crystal  space group  case  functional  remark  theoretical band gap [eV]  lab value
indium(II) selenide (InSe)  -  two-dimensional structure  LDA  -  1.74  -
ScAl$_3$O$_6$  R3  ε = +3.6% along [0001], all other strain components zero  PBEsol  -  5.12  -
HfSSe  P3m1  uniaxial strain ∥ [11$\bar{2}$0]: +2%  HSE06  doubtful: the step to a band edge, which was taken from another method's bands, may not hold here  1.27  -
Zr$_3$SnS$_8$  Imm2  -  PBE+D3(BJ)  -  0.00  -
ordered BiIn$_{0.5}$Ga$_{0.5}$O$_3$  P$\bar{6}$m2  at 4.5 gigapascals  PBE0@PBE  -  3.00  -
GeSi3O8  C2/m  -  RPBE+D3  -  3.97  -
ordered In$_{0.25}$Ga$_{0.75}$Te$_{0.5}$Se$_{0.5}$  P3m1  uniaxial strain ∥ [0001]: -1%  HSE06@PBE  doubtful: the step to a band edge, which was taken from another method's bands, may not hold here  0.00  -
Si2CGe  P-4m2  +1% biaxial strain in the (001) plane  GFN1-xTB (tight binding)  -  0.00  -
ordered NaMg$_{0.5}$Zn$_{0.5}$  P6$_3$/mmc  -  PBEsol  -  0.00  -
NbReS4  P-6m2  -  r2SCAN+D3(BJ)  -  0.00  NbReS4 (alloy, P-6m2): optical gap = 1.03 eV (1 layer, FTIR absorption onset)
ordered Zr$_{0.75}$Hf$_{0.25}$O$_2$  P$\bar{4}$m2  (001) in-plane biaxial strain of +1.5%  HSE06@PBE  -  5.87  -
yttrium monoaluminate (YAlO$_3$)  R$\bar{3}$c  -  PBE  -  5.07  -
TaVO$_5$  P2$_1$/m  -  PBE  -  1.53  -
In$_2$GaN$_3$  Cmc2$_1$  -  PBE0@PBE  -  1.70  -
RuRh  P-6m2  -  PBE  -  0.00  -
SnZrS3  R3m  -  HSE06@PBE  -  1.62  SnZrS3 (Pnma): band gap = 1.16 eV (powder, optical measurement)
WHfTe4  -  sheet  PBE  -  0.00  -
VOTe  Pmn2$_1$  -  r2SCAN+rVV10  -  0.00  -
Sn$_6$SiO$_8$  P6$_3$mc  uniaxial strain ∥ [0001]: +0.5%  HSE06@PBE  -  2.59  -
calcite-type magnesium carbonate  -  -  LDA  -  4.89  -
LuScSi$_2$O$_7$  C2  -  HSE06  -  6.60  -
Cs2Al2SO3  R-3m  -  HSE06@PBE  -  4.69  -
AlB$_2$N$_3$  Imm2  under +0.75% shear between [010] and [001]  PBE+D3(BJ)  -  3.09  -
Al$_2$ScN$_3$  P3m1  -  HSE06  -  4.27  -
YIn$_3$N$_4$  Pm$\bar{3}$m  -  PBE  -  0.00  -
Cd2SnGeO6  R3  at 12 GPa  LDA  -  1.48  -
forsterite (dimagnesium silicate)  Pnma  at 1.5 gigapascals  HSE06@PBE  -  6.72  Mg2SiO4 (forsterite, Pnma) at ambient pressure: band gap = 8.7 eV (300 K, normal-incidence specular reflectance)
ordered Mg$_{0.25}$Zn$_{0.25}$Cd$_{0.5}$O  Cmc2$_1$  (010) in-plane biaxial strain of -3.6%  SCAN  -  0.92  -
InAlO$_3$  R32  uniaxial strain ∥ [1$\bar{1}$00]: +0.75%  PBEsol  -  2.43  -
As3N5  Imm2  -  r2SCAN  -  1.58  -
ordered Na$_{0.5}$Li$_{0.5}$Se  P$\bar{3}$m1  -  LAK  -  1.04  -
BaPbHf$_2$O$_6$  P4/mmm  (001) in-plane biaxial strain of -2.4%, no out-of-plane cell relaxation  r2SCAN  -  4.03  -